Q: What does MS-PBEl give for BaPt4Ga (space group F-43m)?
A: The average volume per atom is 18.9 Å³/atom.

When Ba3GeS4O (orthorhombic antiperovskite-type, Pca21) is measured, the band gap is 3.63 eV (powder, diffuse reflectance spectroscopy).
Task: estimate the DFT (PBEsol) result for Ba3GeS4O (space group R3m, rhombohedral).
Answer: computed smallest direct gap 2.491 eV

Task: estimate the HSE12s result for ZnPtTiMg (space group F-43m, cubic).
Answer: computed VBM–CBM gap 0.00 eV

Q: What does HSE06 hybrid DFT give for Rh5Ta3 (space group Cmmm, orthorhombic) (-0.8% biaxial strain in the (001) plane)?
A: The electronic density of states near the Fermi level (within about 0.2 eV) is 0.463 states/eV per atom, the strain energy is 1.807 meV/atom and the avg. in-plane stress (+ = tension) is -2.475 GPa.

Q: What does PET-OMat-S (machine-learned potential) give for HfNi6Sn (space group P4/mmm)?
A: The GH is 85.58 GPa, the modulus of elasticity (Hill average) is 221.4 GPa, the elastic constant C11 is 261.7 GPa, the elastic constant C12 is 137.7 GPa, the elastic constant C13 is 137.9 GPa and the elastic constant C33 is 258.1 GPa.

Q: What does HSE06 hybrid DFT give for TaK3SeTe3 (space group R3m, rhombohedral) (+0.8% uniaxial strain along [1-100])?
A: The computed VBM–CBM gap is 2.04 eV.

Task: estimate the HSE06 hybrid DFT result for Ba2MgCl6 (space group P-62m).
Answer: formation enthalpy -2.33 eV per atom

Q: What does r2SCAN meta-GGA give for monoclinic Cu2GeS3 (+1.6% uniaxial strain along [001])?
A: The average volume per atom is 18.4 Å³/atom.

Q: What does TPSS give for AlCo2Si (space group Fm-3m, cubic)?
A: The electronic density of states near the Fermi level (within about 0.2 eV) is 0.283 states/eV per atom, the average electron speed at the Fermi level is 6.249 10⁵ m/s, the spin polarisation near the Fermi level is 62.96 % and the maximum spin magnetic moment on a single atom is 0.624 μB.

Q: What does SevenNet-l3i5 (machine-learned potential) give for HfBi2SrO6 (space group R3, rhombohedral) (at 6 GPa)?
A: The lowest zone-center optical phonon frequency (negative if imaginary) is 92.35 1/cm.

Q: What does HSE06 hybrid DFT give for CaCuPN (space group P4/nmm)?
A: The formation enthalpy is -0.71 eV per atom.

Task: estimate the r2SCAN meta-GGA result for Ta2BaF6 (space group P-31m, trigonal) (remark: without LO-TO splitting).
Answer: highest optical phonon frequency at Γ 506 1/cm